Calculated properties

## triclinic Li₄GeO₄ [No. 2], biaxial ε_∥ = +1%, (001) plane
GGA-PBEsol results
a: 5.186 angstrom
b-axis length: 5.213 angstrom
cell length c: 7.583 angstrom
density: 3.049 g/cm^3
mean nearest-neighbour (NN) spacing: 1.853 angstrom
shortest Ge–X distance (X in the first shell): 1.750 angstrom

## rutile VO2 [P42/mnm], -1% uniaxial strain along [100]
LDA results
total magnetic moment per atom: 0.3 μB/atom

## α-MnTe [P63/mmc], -1% uniaxial strain along [1-100]
GGA-PBEsol results
mean carrier speed at the Fermi energy: 3.025 10⁵ m/s
largest local spin magnetic moment μ_spin: 3.921 Bohr magnetons
measured: unstrained MnTe (NiAs type, P63/mmc): ordered moment = 5 μB (for Mn)

## rhombohedral Al₅In₂P₂As₅ [No. 160]
LAK results
remark: doubtful: it includes the strain energy of another functional's geometry
E_form: -0.5 eV/atom

## tetragonal Ti₂SnBa₃O₉ [No. 123], biaxial ε_∥ = -0.5%, (100) plane
r2SCAN+D3(BJ)-ATM results
total energy per atom referenced to zero strain: 0.714 meV atom⁻¹
mean in-plane stress σ_∥ (positive = tensile): -1.775 GPa

## lisitsynite (KBSi₂O₆)
GGA-PBEsol results
m_e*: 0.52 m_0

## trigonal GeTiO₄ [No. 149], (0001) biaxial strain, ε_∥ = +1%, ε_⊥ = 0
AM05 results
m_e*: 1.70 m_0

## CrOCl, sheet
GGA-PBEsol results
theoretical bandgap: 0.6 eV

## hexagonal FeSi [No. 194], initialized in the NiAs-type phase
GGA-PBEsol results
density: 6.287 g/cm^3
mean nearest-neighbour (NN) spacing: 2.345 angstrom
a: 2.705 angstrom
cell length c: 6.997 angstrom
min. NN distance for Fe: 2.345 angstrom
measured: FeSi (P213): density = 6.1 g/cm³

## monoclinic ordered CdS₀.₇₅Se₀.₂₅ [No. 12], biaxial ε_∥ = -1.5%, (001) plane
r²SCAN results
atomic volume: 21 A^3/atom

## tetragonal ordered CsBr₀.₅I₀.₅ [No. 123], biaxial ε_∥ = -0.5%, (001) plane
MACE-MPA-0 (machine-learned potential) results
total energy per atom referenced to zero strain: 0.178 meV atom⁻¹
mean in-plane stress σ_∥ (positive = tensile): -0.126 GPa

## monoclinic Al₂GaN₂As [No. 8]
GGA-PBEsol results
E_form: -0.6 eV/atom

## rhombohedral Cs₂FI [No. 166], pressure: 1.5 GPa
r2SCAN+D3(BJ) results
theoretical direct gap E_g,dir: 4.265 eV

## tetragonal SnNbBa₂O₆ [No. 123]
GGA-PBEsol results
E_form: -2.6 eV/atom

## tetragonal ordered Mg₂Si₀.₅Ge₀.₅ [No. 123], +3% [100] uniaxial strain, lateral dimensions fixed
GGA-PBE results
total energy per atom referenced to zero strain: 6.281 meV atom⁻¹
uniaxial stress σ (positive in tension): 2.935 GPa

## tetragonal Au₂MnLa [No. 123]
revPBE results
D(E) averaged from about 0.2 eV below to about 0.2 eV above E_F: 0.644 states/eV per atom
mean carrier speed at the Fermi energy: 4.452 10⁵ m/s
spin polarisation near the Fermi level: -21.51 %
largest local spin magnetic moment μ_spin: 3.922 Bohr magnetons

## tetragonal Al₃Mo [No. 139], +1.6% strain applied along the [110] axis
GGA-PBEsol results
atomic volume: 15 A^3/atom
measured: unstrained Al3Mo (Cm): volume = 15.11 Å³/atom (diffraction)

## rhombohedral Ti₃C₂ [No. 160], biaxial ε_∥ = +3%, (0001) plane
WC results
D(E) averaged from about 0.2 eV below to about 0.2 eV above E_F: 0.452 states/eV per atom

## 2H-WSSe [P63mc], -2% biaxial strain in the (0001) plane
PET-OMAD-S+D3(BJ) (machine-learned potential) results
total energy per atom referenced to zero strain: 13.45 meV atom⁻¹
mean in-plane stress σ_∥ (positive = tensile): -6.307 GPa

## rhombohedral AlGa₂InO₆ [No. 146]
LDA (VWN) results
theoretical direct gap E_g,dir: 2.836 eV

## monoclinic SnGaAlCd₃O₈ [No. 8], biaxial ε_∥ = +2%, (010) plane
HSE06@PBE results
theoretical direct gap E_g,dir: 1.938 eV

## orthorhombic AlGa₂PAs₂ [No. 44]
MACE-MPA-0+D3(BJ) (machine-learned potential) results
E_form: -0.4 eV/atom

## cubic Mn₂Gd [No. 216]
GGA-PBEsol results
remark: not the ground state
density: 9.704 g/cm^3
mean nearest-neighbour (NN) spacing: 2.666 angstrom
a: 7.151 angstrom
Mn-site bond length averaged over the 6 nearest neighbours: 2.528 angstrom

## cubic InLi₃ [No. 225]
WC results
D(E) averaged from about 0.2 eV below to about 0.2 eV above E_F: 0.402 states/eV per atom
mean carrier speed at the Fermi energy: 8.420 10⁵ m/s

## Mg2ZnO3 [P-3m1], -1% biaxial strain in the (0001) plane
GGA-PBEsol results
strain component in the direction normal to (0001): 0.873 %

## monoclinic In₂Ag₃Ni₃ [No. 6]
r²SCAN results
remark: doubtful: it includes the strain energy of another functional's geometry
E_form: 0.1 eV/atom

## La2CrFeO6 [Fm-3m]
GGA-PBE results
remark: not the ground state
density: 6.629 g/cm^3
mean nearest-neighbour (NN) spacing: 2.109 angstrom
a: 7.844 angstrom
Cr-site bond length averaged over the 6 nearest neighbours: 1.937 angstrom

## rhombohedral ZnMg₆S₇ [No. 166]
SevenNet-0 (machine-learned potential) results
remark: without LO-TO splitting
highest-frequency Γ mode without LO–TO splitting: 318 cm^-1

## ZrNbCrN3 [Imm2], on the lattice of TaNbCrN3
GGA-PBEsol results
total magnetic moment per atom: 0.3 μB/atom

## hexagonal Ir₆WNb [No. 187], +1% strain applied along the [0001] axis
optB86b-vdW results
D(E) averaged from about 0.2 eV below to about 0.2 eV above E_F: 0.465 states/eV per atom

## B2 PtHf [No. 221]
r²SCAN results
atomic volume: 18 A^3/atom
measured: volume = 16.85 Å³/atom (diffraction)

## tetragonal Al₂GaTlSb₄ [No. 115]
PET-OMat-S (machine-learned potential) results
remark: without LO-TO splitting
highest-frequency Γ mode without LO–TO splitting: 309 cm^-1